First-principles data

| compound | symmetry | system | method | remark | result | experimental value |
|---|---|---|---|---|---|---|
| monoclinic Si2CGe | Cm | +2.4% strain applied along the [100] axis | PET-OMAD-S (machine-learned potential) | - | total energy per atom referenced to zero strain 4.602 meV/atom; uniaxial stress (+ tensile, − compressive) 4.095 GPa | - |
| GaAl4N5 | Imm2 | - | DFT (LDA) | doubtful | hole effective mass (harmonic mean over directions) 0.907 mₑ | - |
| low quartz (silicon dioxide) | - | - | PET-OMAD-S+D3(BJ) (machine-learned potential) | without LO-TO splitting | top zone-centre optical mode 1119 cm^-1 | highest zone-centre phonon = 1157 cm⁻¹ (1.5 K, infrared reflectivity fit) |
| orthorhombic In4SbBi3 | Amm2 | +1.6% strain applied along the [010] axis | DFT (PBEsol) | - | volume per atom 28.9 Å3/atom | - |
| rhombohedral LiAgH3 | R3c | - | DFT (PBE) | - | calculated density 4.082 g/cm3; mean NN distance 1.918 Å; unit-cell parameter a 4.996 Å; cell length c 13.31 Å; mean radius of the first coordination shell around the hydrogen site 1.858 Å | - |
| Bi2SbCl | R-3m | - | DFT (PBEsol) | - | computed electronic band gap 0.00 eV | - |
| α-TiO | C2/m | - | DFT (PBE) | doubtful: it includes the strain energy of another functional's geometry | E_f -2.65 eV per atom | formation enthalpy = -2.812 eV/atom (298 K, Kubaschewski thermochemical tables) |
| orthorhombic ordered Hf0.5Zr0.5S2 | Pmmn | - | DFT (PBE) | - | me* 0.53 mₑ | - |
| monoclinic PbSi7 | Pm | - | MACE-MPA-0 (machine-learned potential) | - | volume per atom 22.5 Å3/atom | - |
| orthorhombic RuMo3Si8 | Cmmm | at the lattice parameters of RuCo3Si8 | DFT (PBEsol) | - | mean NN distance 2.314 Å; ⟨d⟩ from the Mo site to its 8 NNs 2.354 Å | - |
| orthorhombic ordered GaP0.25As0.5Sb0.25 | Amm2 | - | PET-OMat-S (machine-learned potential) | - | incompressibility 57 GPa | - |
| antifluorite K2Se | Fm-3m | - | PET-OMAD-S+D3(BJ) (machine-learned potential) | - | volume per atom 34.5 Å3/atom | volume = 37.69 Å³/atom (diffraction) |
| monoclinic ordered Sn0.5Ge0.5Sb2Te4 | Cm | - | PBE+D3(BJ) | - | volume per atom 31.0 Å3/atom | - |
| trigonal Cd3MnAs2I2 | P3m1 | - | DFT (PBEsol) | doubtful | N(E) within ~0.2 eV of EF 0.132 states/eV per atom; spin polarization ratio near the Fermi energy -45.03 % | - |
| orthorhombic Sr3ZrSn2O9 | Cmmm | +2% equibiaxial strain in (010) | SCAN | - | me* 0.32 mₑ | - |
| Ga3AlO6 | Cm | +3% biaxial strain in the (001) plane | DFT (PBE) | - | total energy per atom referenced to zero strain 18.60 meV/atom; mean in-plane stress (negative in compression) 9.468 GPa | - |